Calculated properties

Sr₄AgZn₃ [Pmm2] by r²SCAN -> cell volume per atom 31.5 A^3/atom
C₁₅H₁₆N₂O₂ [P2₁] by r2SCAN+rVV10 -> cell volume per atom 8.7 A^3/atom
RbBaHgBi [F-43m] by r2SCAN+rVV10 -> cell volume per atom 37.9 A^3/atom
Ba₃Al₂F₁₂ [Pnnm] by r²SCAN -> cell volume per atom 14.0 A^3/atom; vs observed: volume 14.12 Å³/atom (diffraction)